Simulation summary

At the DFT-PBEsol level, Al substituting for Zn (next to 3 S and 1 Se) in CdZn2S2Se [No. 156] (1 in 8) shows a unit-cell parameter a of 3.986 angstrom, a lattice constant c of 9.804 angstrom, a mean distance between the dopant and its 4 nearest neighbours of 2.370 angstrom and a volumetric strain based on volume per atom of 1.785 %.

As measured, SiO2 (P3121) has a volume of 12.55 Å³/atom (diffraction). According to DFT-PBEsol, low quartz (SiO2) has a volume per atom of 12.9 Å3/atom.

At the rVV10 level, a two-dimensional (2D) nanosheet of CoPd5I2 [No. 139] (2 layers) shows an average DOS within approximately ±0.2 eV of the Fermi level of 1.133 states/eV per atom, a spin polarization around the Fermi energy of -44.93 % and a maximum atom-resolved spin moment of 2.322 μ_B.

According to DFT (LDA), Pb substituting for Al in Ga3AlAs3Sb [No. 38] (1 in 4) (remark: doubtful: it includes the strain energy of another functional's geometry) has a substitution energy E_sub of 1.56 eV.

At the DFT-PBE level, Fe2Co (010) [No. 69] (10.1 Å film) shows an average DOS within approximately ±0.2 eV of the Fermi level of 0.785 states/eV per atom, a spin polarization around the Fermi energy of -58.32 % and a maximum atom-resolved spin moment of 2.757 μ_B.

At the B3LYP level, Sn substituting for Sc (9-fold site) in ScSbSeTe2 [No. 8] (1 in 6) shows a maximum atom-resolved spin moment of 0.085 μ_B.

At the HSE06@PBE level, SO6I2 [No. 15] shows a calculated VBM–CBM gap of 2.99 eV.

At the PET-OMat-S (machine-learned potential) level, Ta3HfTi4Si8 [No. 25] shows an E_f of -0.41 eV/atom.

According to DFT-HSE06, a (110)-oriented film of AlSb (about 8 Å thick, with P for the outermost Sb) has an electron work function of 5.22 eV.

According to RPBE, NaMoO2 (11-20) [No. 166] (8.5 Å film) has an average DOS within approximately ±0.2 eV of the Fermi level of 0.351 states/eV per atom.

Experimentally, HgTe (F-43m) has an electron affinity of 5.5 eV. According to optB88-vdW, HgTe (110) [No. 216] (11.8 Å film) has an electron affinity χ of 4.51 eV.

According to DFT-PBEsol, Ga substituting for Hf (site 1 of 2) in FeNiHf2O6 [No. 146] (12.5% Ga) has a unit-cell parameter a of 5.251 angstrom, a lattice constant c of 13.83 angstrom, a mean distance between the dopant and its 6 nearest neighbours of 2.042 angstrom and a volumetric strain based on volume per atom of -1.625 %.

According to PBE+D3(BJ), SnMoS2Se2 [No. 8] has a volume per atom of 21.0 Å3/atom.

At the DFT-PBE level, the (10-10) surface of wurtzite CdS [P63mc] (3.6 Å film) shows an average distance from each atom to its closest neighbor of 2.470 angstrom, a film thickness t from the outermost nuclear positions of 1.698 angstrom and a minimum atomic pair distance r_min of 2.470 angstrom.

At the DFT-r2SCAN level, Mg2Bi3SbO12 [No. 35] shows a density of 7.402 g cm⁻³, an average distance from each atom to its closest neighbor of 2.043 angstrom, a unit-cell parameter a of 6.772 angstrom, a length of lattice vector b of 6.795 angstrom, a lattice constant c of 9.646 angstrom and an average distance from Bi to its 6 nearest neighbors of 2.103 angstrom.

According to DFT (LDA), GaBP2 [No. 160] has an elastic modulus C33 of 294.1 GPa, an elastic modulus C44 of 76.51 GPa, a VRH Poisson's ratio of 0.210, a Vickers hardness predicted by an empirical model of 12.69 GPa, an aggregate compressional wave velocity VP of 7.705 km s⁻¹ and a shear sound speed (polycrystalline) of 4.669 km s⁻¹.

According to DFT-PBE, Ru substituting for Co in TiNbCo4 [No. 216] (1 in 16) has a unit-cell parameter a of 6.725 angstrom, a mean distance between the dopant and its 6 nearest neighbours of 2.428 angstrom and a volumetric strain based on volume per atom of 1.580 %.

According to DFT-PBEsol, CdO (001) [No. 225] (9.4 Å film) (remark: doubtful) has an electron work function of 4.96 eV.

At the DFT-PBEsol level, CoFe (010) [No. 65] (4.0 Å film) shows an average distance from each atom to its closest neighbor of 2.356 angstrom, a film thickness t from the outermost nuclear positions of 2.036 angstrom and a minimum atomic pair distance r_min of 2.297 angstrom.

At the DFT (LDA) level, O3-KCrS2 (11-20) (5.4 Å film) (remark: doubtful: it includes the strain energy of another functional's geometry) shows a surface energy γ of 0.77 J m-2.

At the HSE06@PBE level, a (110) film of LiAlF4 (about 9 Å thick, with Br for the outermost F) shows an ionization potential of 8.25 eV.

Experimentally, CuS2 (P21) has a volume of 15.50 Å³/atom (293 K, diffraction). According to SevenNet-0 (machine-learned potential), CuS2 [Pnnm] has a volume per atom of 16.5 Å3/atom.

According to PBE+D3(BJ), a two-dimensional (2D) nanosheet of NaLiNb2Br12 [No. 7] (2 layers) (remark: doubtful) has an ionization potential of 6.60 eV.

According to DFT-r2SCAN, Hf2ZrTiN4 [No. 12] has an average DOS within approximately ±0.4 eV of the Fermi level of 0.366 states/eV per atom.

At the PBE+D3(BJ) level, Pb substituting for In (site 4 of 6) in In6Ga2Se5S3 [P3m1] (5.56% Pb) shows a unit-cell parameter a of 3.927 angstrom, a lattice constant c of 32.48 angstrom, a mean distance between the dopant and its 4 nearest neighbours of 2.745 angstrom and a volumetric strain based on volume per atom of 0.897 %.

At the PET-OMat-S (machine-learned potential) level, SrZnPF (100) [No. 129] (4.0 Å film) shows a surface energy γ of 0.59 J m-2.

At the DFT-r2SCAN level, neutral antisite Te on the Hg sublattice (site 1 of 2) in ZnCd2Hg3S3Te3 [No. 8] (36-atom cell) shows an average outward movement of the atoms coordinating the defect site of 0.110 angstrom and a maximum host-atom displacement of 0.292 angstrom.

According to DFT-PBE, TaSiC2 (11-20) [No. 160] (9.6 Å film) has a surface energy γ of 1.79 J m-2.

At the DFT-r2SCAN level, Te substituting for I (site 1 of 3) in ordered AgBr0.25I0.75 [No. 156] (1 in 12) (remark: doubtful: the moment doesn't fit the electron count, so bands are partly filled on this k-mesh) shows a total magnetic moment per cell of 0.558 μ_B and a maximum atom-resolved spin moment of 0.111 μ_B.

At the DFT (LDA) level, TiMoSi2 (100) [No. 44] (9.2 Å film) (remark: doubtful: it includes the strain energy of another functional's geometry) shows a surface energy γ of 2.36 J m-2.

At the PBE+D3(BJ) level, As substituting for Se (site 2 of 3) in ordered GaTe0.25Se0.75 [No. 156] (8.33% As) (remark: doubtful: the moment doesn't fit the electron count, so bands are partly filled on this k-mesh) shows a total magnetic moment per cell of 0.777 μ_B and a maximum atom-resolved spin moment of 0.061 μ_B.

In experiments on In2O3 (Ia-3), the electron affinity is 4.45 eV. At the HSE06@PBE level, corundum-type In2O3 (0001) (4.9 Å film) shows an electron affinity χ of 4.08 eV.